We ran vdW-DF on Cd5S3SeTe (Imm2, #44) (at 6 GPa) and found that its cell volume per atom is 26.8 Å³/atom.

When ordered SnS1.5Te0.5 (R-3m, #166) (-2% uniaxial strain along [11-20]) is calculated with PET-OMAD-S (machine-learned potential), the cell volume per atom is 24.8 Å³/atom.

When In2AlAsSb2 (Imm2) (+3.6% biaxial strain in the (100) plane) is calculated with DFT (r2SCAN), the cell volume per atom is 32.3 Å³/atom.

We ran PET-OMat-S+D3(BJ) (machine-learned potential) on SnMgO2 (P4mm, #99) (at 2 GPa) and found that its cell volume per atom is 15.6 Å³/atom.

When MoZrSe4 (P-6m2) (-1% biaxial strain in the (0001) plane) is calculated with DFT (LDA), the cell volume per atom is 21.4 Å³/atom.

We ran vdW-DF-C09 on CdPbSSe (R3m, #160) (-1.5% biaxial strain in the (0001) plane) and found that its cell volume per atom is 23.9 Å³/atom.

When PbHgSe2 (P3m1, #156) is calculated with DFT (PBEsol), the cell volume per atom is 33.3 Å³/atom.

When TaSiAs (P4/nmm) is calculated with BLYP, the cell volume per atom is 17.3 Å³/atom. Measurements on it find a volume of 16.03 Å³/atom (diffraction).

We ran DFT (PBEsol) on Ta5NbC6 (P-3m1, #164) and found that its cell volume per atom is 11.0 Å³/atom.

We ran DFT (LDA) on NbTaAsP (Imm2, #44) (at 7.5 GPa) and found that its cell volume per atom is 15.6 Å³/atom.

We ran rigid-ion Morse (force field) on SnTiBa2O6 (P4mm, #99) (-1% biaxial strain in the (001) plane) (remark: doubtful) and found that its cell volume per atom is 13.3 Å³/atom.

We ran revPBE+D3(BJ) on RbBr (F-43m) and found that its cell volume per atom is 59.5 Å³/atom. When RbBr (Fm-3m) is measured, the volume is 40.65 Å³/atom (diffraction).

When GaPSe4 (I-4, #82) is calculated with DFT (PBE), the cell volume per atom is 27.9 Å³/atom.

When TiPbCl6 (R3, #146) is calculated with vdW-DF2, the cell volume per atom is 27.9 Å³/atom.

When ordered Ga0.75Al0.25As (Cm, #8) (-4.5% biaxial strain in the (010) plane) is calculated with GFN1-xTB (tight binding), the cell volume per atom is 22.3 Å³/atom.

When MgAl3B8 (Pmmm) (+3.6% biaxial strain in the (001) plane) is calculated with PET-MAD-S 1.6 (machine-learned potential), the cell volume per atom is 9.1 Å³/atom.